Volume, by material and method

Pd3Cu3B (Fd-3m)
- lab: 12.33 Å³/atom (293 K, diffraction)
- calculated, DFT-r2SCAN: 12.33 Å³/atom

Ag6Ge2O7 (P21)
- lab: 14.50 Å³/atom (diffraction)
- calculated, DFT-PBEsol: 14.28 Å³/atom
- calculated, DFT-r2SCAN: 14.54 Å³/atom
- calculated, DFT-HSE06: 15.08 Å³/atom
- calculated, PET-OMAD-S (machine-learned potential): 14.24 Å³/atom
- calculated, r²SCAN+D3(BJ): 14.23 Å³/atom

CsPrCdSe3 (Cmcm)
- lab: 32.43 Å³/atom (153 K, diffraction)
- calculated, r²SCAN+rVV10: 32.81 Å³/atom
- calculated, PET-OMat-S (machine-learned potential): 34.91 Å³/atom
- calculated, DFT-PBEsol: 31.94 Å³/atom
- calculated, MACE-MPA-0 (machine-learned potential): 34.57 Å³/atom

T-50 B
- lab: 7.68 Å³/atom (diffraction)
- lab: 8.12 Å³/atom (297 K, diffraction)
- calculated, DFT-r2SCAN: 7.7 Å³/atom

C3H7N3O3S (P21/c)
- lab: 10.02 Å³/atom (153 K, diffraction)
- lab: 10.44 Å³/atom (298 K, diffraction)
- calculated, r²SCAN+rVV10: 9.41 Å³/atom

PbBi2Nb2O9 (I4/mmm)
- lab: 13.78 Å³/atom (diffraction)
- calculated, r²SCAN+rVV10: 13.35 Å³/atom
- calculated, DFT-HSE06: 13.44 Å³/atom
- calculated, PBE+D3(BJ): 13.58 Å³/atom
- calculated, PET-OMAD-S+D3(BJ) (machine-learned potential): 13.06 Å³/atom
- calculated, DFT-r2SCAN: 13.52 Å³/atom

Ag2HgI4 (P-42m)
- lab: 36.41 Å³/atom (diffraction)
- calculated, DFT-r2SCAN: 38.45 Å³/atom
- calculated, r²SCAN+rVV10: 36.64 Å³/atom
- calculated, DFT (LDA): 32.83 Å³/atom
- calculated, DFT-PBEsol: 36.18 Å³/atom
- calculated, GFN1-xTB (tight binding): 38.44 Å³/atom

ZrPo (P63/mmc)
- lab: 24.30 Å³/atom (diffraction)
- calculated, MS1: 25.44 Å³/atom
- calculated, DFT-r2SCAN: 26.16 Å³/atom
- calculated, DFT (LDA): 25 Å³/atom
- calculated, DFT-HSE06: 25.9 Å³/atom
- calculated, DFT-PBEsol: 25.12 Å³/atom